DFT results

PBEsol gives ordered Hg0.5Zn0.5Se0.5Te0.5 (R3m, rhombohedral) (-3% biaxial strain in (10-10), no Poisson relaxation) (remark: doubtful: the gap is so narrow that the bands may be crossed or inverted) a theoretical minimum direct band gap of 0.080 eV.

PBE+D3(BJ) gives ordered In0.5Ga0.5N (Cm, monoclinic) (+3% strain applied along the [001] axis) a theoretical minimum direct band gap of 0.456 eV. When In0.5Ga0.5N (alloy, wurtzite, P63mc) is measured, the band gap is 1.75 eV (film, 295 K, optical absorption).

mBJ gives InGaScAlO6 (Cm, monoclinic) (P = 7.5 GPa) a theoretical minimum direct band gap of 5.028 eV.

PBE predicts that PbNb2O6 (R3, rhombohedral) (+1.5% biaxial strain in (0001), no Poisson relaxation) has a theoretical minimum direct band gap of 2.638 eV.

PBE gives BiVO4 (P4/nbm) (+2.4% uniaxial strain along [100]) a theoretical minimum direct band gap of 1.366 eV.

PBEsol gives La2GaScO6 (R-3, rhombohedral) a theoretical minimum direct band gap of 4.442 eV.

PBEsol predicts that cubic perovskite CsPbBr3 (+3% [110] uniaxial strain, lateral dimensions fixed) has a theoretical minimum direct band gap of 1.464 eV.

r²SCAN predicts that GaB3N2As2 (Pmm2) has a theoretical minimum direct band gap of 1.206 eV.

r²SCAN gives AlP (R-3m, rhombohedral) a theoretical minimum direct band gap of 0.992 eV. In the lab, AlP (cubic, F-43m) shows a smallest direct gap of 3.6 eV (4.2 K, at Γ point).

r²SCAN predicts that Ba2Li2CS (P-6m2, hexagonal) has a theoretical minimum direct band gap of 0.882 eV.

HSE06@PBE gives LiCdPO4 (I-4, tetragonal) (+1.6% (110) biaxial strain) a theoretical minimum direct band gap of 5.328 eV.

GLLB-SC predicts that ordered Sc0.5Ga0.5N (R3m, rhombohedral) (P = 1.5 GPa) has a theoretical minimum direct band gap of 3.875 eV.

revTPSS predicts that In4YB3N8 (P3m1, trigonal) (remark: doubtful: the gap is so narrow that the bands may be crossed or inverted) has a theoretical minimum direct band gap of 0.023 eV.

rev-vdW-DF2 predicts that GeBiSbTe4 (R3m, rhombohedral) (-1.5% (0001) biaxial strain) has a theoretical minimum direct band gap of 0.400 eV. In experiments on unstrained GeBiSbTe4 (trigonal, R-3m), the band gap is 0.2 eV.

GW (G0W0 from PBE) gives ordered Al0.5Ga0.5N (P3m1, trigonal) (-1% (11-20) biaxial strain) a theoretical minimum direct band gap of 4.410 eV.

HSE06 predicts that K2TaNbO6 (P4/mmm) (+1.2% uniaxial strain along [001]) has a theoretical minimum direct band gap of 3.193 eV.

HSEsol predicts that TiGeO4 (P21/c, monoclinic) (cell parameters taken from SnGeO4) has a theoretical minimum direct band gap of 2.822 eV.

SCAN gives zinc-blende ZnS (F-43m) a theoretical minimum direct band gap of 2.499 eV. Experiment gives it a band gap of 3.68 eV (zinc blende, direct, bulk).

mBJ predicts that Cu4TiS4 (I-42m, tetragonal) has a theoretical minimum direct band gap of 1.887 eV.

PBEsol predicts that a sheet of WMoS4 has a theoretical minimum direct band gap of 1.803 eV.

PBE0@PBE predicts that Ba3ZrPb2O9 (P-3m1, trigonal) has a theoretical minimum direct band gap of 3.055 eV.

PBE predicts that ordered Hf0.75Zr0.25O2 (Amm2, orthorhombic) (-1.6% strain applied along the [010] axis) has a theoretical minimum direct band gap of 4.411 eV.

PBE gives Pb3CdSSe3 (R3m) (+2% biaxial strain in the (0001) plane) a theoretical minimum direct band gap of 0.387 eV.

PBE+D3 predicts that ordered Ge0.5Si0.5O2 (C2, monoclinic) (P = 12 GPa) has a theoretical minimum direct band gap of 4.265 eV.